HSE06 hybrid DFT run on CsC8 in No. 191 (remark: doubtful: it includes the strain energy of another functional's geometry) finished: formation energy per atom = -0.1 eV per atom [measured: CsC8 (phase not stated): formation enthalpy = -84.5 kJ/mol (from graphite and excess metal)]
AM05 run on K4Ca4BiAs3 in No. 107 (remark: doubtful: it includes the strain energy of another functional's geometry) finished: formation energy per atom = -0.9 eV per atom
PET-MAD-S 1.6 (machine-learned potential) run on Na3AsS4 in No. 31 finished: formation energy per atom = -0.9 eV per atom
r2SCAN meta-GGA run on Au3PO4 in No. 164 (remark: doubtful: it includes the strain energy of another functional's geometry) finished: formation energy per atom = -0.8 eV per atom
DFT-LDA run on V6CuNi in Pm-3 finished: formation energy per atom = -0.1 eV per atom
vdW-DF-C09 run on ScAg3As2O8 in No. 12 (remark: doubtful: it includes the strain energy of another functional's geometry) finished: formation energy per atom = -1.3 eV per atom
DFT-LDA run on Rh2LiSi2 in P4/mbm finished: formation energy per atom = -0.8 eV per atom
DFT (PBEsol) run on Mg2Cd5Te7 in No. 160 finished: formation energy per atom = -0.5 eV per atom
MS0 run on Sr2PdPt in No. 160 finished: formation energy per atom = -0.6 eV per atom
DFT (PBEsol) run on VSi2 in Fddd finished: formation energy per atom = -0.6 eV per atom [measured: VSi2 (P6222): formation enthalpy = -30 kcal/mol (298 K)]
r2SCAN meta-GGA run on MoPt2-type VPt2 finished: formation energy per atom = -0.6 eV per atom [measured: formation enthalpy = -111.6 kJ/mol (direct synthesis calorimetry at 1473 K)]
DFT (PBEsol) run on In2BP2Sb in No. 156 finished: formation energy per atom = 0.3 eV per atom
DFT-LDA run on Al3N2P in P3m1 finished: formation energy per atom = -1.0 eV per atom
r2SCAN+rVV10 run on HfTe2Se in P21/m finished: formation energy per atom = -0.9 eV per atom
DFT (PBEsol) run on Rb2SeO2F4 in I4/mmm finished: formation energy per atom = -1.9 eV per atom
HSE06 hybrid DFT run on Ti6Al2InN3 in No. 12 finished: formation energy per atom = -1.2 eV per atom
DFT-LDA run on ordered Ge0.25Si0.75 in No. 122 finished: formation energy per atom = 0.0 eV per atom
WC run on Pb2TiHfO6 in P4mm (remark: doubtful: it includes the strain energy of another functional's geometry) finished: formation energy per atom = -2.6 eV per atom
HSE06 hybrid DFT run on B4AlSb3As2 in No. 44 finished: formation energy per atom = 0.2 eV per atom
HSE06 hybrid DFT run on Mg2Sc2Cu in No. 139 finished: formation energy per atom = -0.1 eV per atom
r2SCAN meta-GGA run on TiSi3C4 in P3m1 finished: formation energy per atom = -0.3 eV per atom
PET-OMat-S (machine-learned potential) run on MnRuNiAl in No. 216 finished: formation energy per atom = -0.4 eV per atom
SevenNet-0 (machine-learned potential) run on La5TiIn2N2 in No. 139 finished: formation energy per atom = -0.8 eV per atom
HSE06 hybrid DFT run on ordered Cd0.2Zn0.8S0.8Te0.2 in No. 160 finished: formation energy per atom = -0.8 eV per atom
WC run on Cu3Ti in No. 225 finished: formation energy per atom = -0.1 eV per atom
RPA@r2SCAN run on alpha-TiAu finished: formation energy per atom = -0.4 eV per atom
DFT (PBEsol) run on InGeSbI6 in No. 149 finished: formation energy per atom = -0.5 eV per atom
PET-MAD-S 1.6 (machine-learned potential) run on NaGaSi in No. 194 finished: formation energy per atom = -0.1 eV per atom
revTPSS run on NbCr3 in No. 71 (remark: doubtful: it includes the strain energy of another functional's geometry) finished: formation energy per atom = 0.1 eV per atom
r2SCAN meta-GGA run on La4Te3SeCl4 in No. 42 (remark: doubtful: it includes the strain energy of another functional's geometry) finished: formation energy per atom = -2.3 eV per atom
optB88-vdW run on HfZr4Cu in No. 123 (remark: doubtful: it includes the strain energy of another functional's geometry) finished: formation energy per atom = 0.0 eV per atom
optB88-vdW run on YTiIr2Al in I-4m2 finished: formation energy per atom = -0.9 eV per atom